When FePt₂Cu (Pmmm, no. 47) (+1% uniaxial strain along [010]) is calculated with GGA-PBEsol, the lattice constant a is 3.557 Å, the lattice constant b is 3.912 Å, the lattice constant c is 3.885 Å, the density is 15.65 g/cm³, the mean distance to the nearest neighbour is 2.634 Å and the shortest distance from Fe to its first shell of neighbours is 2.634 Å. Experiment gives unstrained FePt2Cu (tulameenite, P4/mmm) a density of 14.9 g/cm³. When LaYO3 (C2/m) (-3% biaxial strain in the (001) plane) is calculated with r²SCAN, the lattice constant a is 13.17 Å, the lattice constant b is 3.721 Å, the lattice constant c is 6.670 Å, the density is 6.370 g/cm³, the mean distance to the nearest neighbour is 2.284 Å and the shortest distance from O to its first shell of neighbours is 2.157 Å. When GaBPSb (R3m, no. 160) is calculated with GGA-PBE, the lattice constant a is 3.806 Å, the lattice constant c is 18.82 Å, the density is 4.922 g/cm³ and the mean distance to the nearest neighbour is 2.155 Å. When Zr₄NiP (P4/mcc, no. 124) is calculated with GGA-PBE, the lattice constant a is 6.480 Å and the lattice constant c is 5.306 Å. We ran GGA-PBE on BaS₂ (C2/c, no. 15) and found that its lattice constant a is 9.312 Å, its lattice constant b is 4.808 Å, its lattice constant c is 9.092 Å, its density is 3.722 g/cm³, its mean distance to the nearest neighbour is 2.476 Å and its β of the conventional cell is 118.0 °. Experiment gives it a = 9.299, b = 4.736, c = 8.993 Å (diffraction, on the paper's own axes) and a density of 3.84 g/cm³ (YbS2 type, single crystal, X-ray density, X-ray diffraction). When MnSe (Cmc2₁, no. 36) is calculated with GGA-PBEsol, the lattice constant a is 4.062 Å, the lattice constant b is 6.834 Å, the lattice constant c is 6.681 Å, the density is 4.797 g/cm³ and the mean distance to the nearest neighbour is 2.461 Å. Measurements on MnSe (Fm-3m) find a density of 5.55 g/cm³ (288 K). We ran PBE+D3(BJ) on In₂Ga₂S₃Se (P3m1, no. 156) (+1.5% biaxial strain in the (0001) plane) and found that its lattice constant a is 3.821 Å, its lattice constant c is 15.85 Å, its density is 4.507 g/cm³, its mean distance to the nearest neighbour is 2.490 Å, its shortest distance from Ga to its first shell of neighbours is 2.411 Å and its longest distance from Ga to its first shell of neighbours is 2.457 Å. We ran PBE+D3(BJ) on ordered Ga₀.₆₂₅Al₀.₃₇₅Se (P3m1, no. 156) (+3% biaxial strain in the (0001) plane) and found that its lattice constant a is 3.873 Å, its lattice constant c is 31.49 Å, its density is 4.309 g/cm³, its mean distance to the nearest neighbour is 2.493 Å, its shortest distance from Ga to its first shell of neighbours is 2.455 Å and its longest distance from Ga to its first shell of neighbours is 2.516 Å. We ran GGA-PBE on Nd₃Pr₂Mn₁₉B₆ (P6/mmm, no. 191) and found that its lattice constant a is 5.297 Å and its lattice constant c is 17.05 Å. We ran GGA-PBEsol on ordered Sn₀.₂Si₀.₈ (Cm, no. 8) and found that its lattice constant a is 6.908 Å, its lattice constant b is 3.999 Å, its lattice constant c is 16.54 Å, its density is 3.391 g/cm³, its mean distance to the nearest neighbour is 2.393 Å and its β of the conventional cell is 97.92 °. When beta-cristobalite SiO₂ (Fd3̄m, no. 227) is calculated with GGA-PBE, the lattice constant a is 7.465 Å, the density is 1.919 g/cm³, the mean distance to the nearest neighbour is 1.616 Å, the shortest distance from O to its first shell of neighbours is 1.616 Å and the longest distance from O to its first shell of neighbours is 1.616 Å. Experimentally, it has a = 7.12 Å (high cristobalite, high-temperature form) and a density of 2.2 g/cm³ (β-cristobalite, high-temperature form). We ran GGA-PBEsol on ordered Sn₁.₅Ge₀.₅C (I4̄m2, no. 119) (-2% uniaxial strain along [110]) and found that its lattice constant a is 3.769 Å, its lattice constant c is 16.37 Å, its density is 6.468 g/cm³, its mean distance to the nearest neighbour is 2.282 Å, its shortest distance from C to its first shell of neighbours is 2.223 Å and its longest distance from C to its first shell of neighbours is 2.240 Å. We ran GGA-PBEsol on InScO₃ (P6₃/mmc, no. 194) and found that its lattice constant a is 3.425 Å, its lattice constant c is 12.51 Å, its density is 5.429 g/cm³, its mean distance to the nearest neighbour is 2.079 Å, its shortest distance from In to its first shell of neighbours is 2.226 Å and its longest distance from In to its first shell of neighbours is 2.226 Å. When PbZr₃O₄H₆ (Fm3̄m, no. 225) (at 12 GPa) is calculated with GGA-PBEsol, the lattice constant a is 10.33 Å, the density is 6.631 g/cm³, the mean distance to the nearest neighbour is 2.048 Å and the mean distance from the H site to its 2 nearest neighbours is 1.992 Å. We ran GGA-PBEsol on TiMoCN (Cm) (-3.6% biaxial strain in the (001) plane) and found that its lattice constant a is 4.912 Å, its lattice constant b is 8.533 Å, its lattice constant c is 5.758 Å, its density is 7.012 g/cm³, its mean distance to the nearest neighbour is 1.989 Å and its shortest distance from C to its first shell of neighbours is 1.956 Å. When W₅Mo₂N₇ (P6̄m2, no. 187) (+2% uniaxial strain along [0001]) is calculated with r²SCAN, the lattice constant a is 2.845 Å, the lattice constant c is 20.62 Å, the density is 13.89 g/cm³, the mean distance to the nearest neighbour is 2.177 Å, the shortest distance from N to its first shell of neighbours is 2.138 Å and the longest distance from N to its first shell of neighbours is 2.286 Å.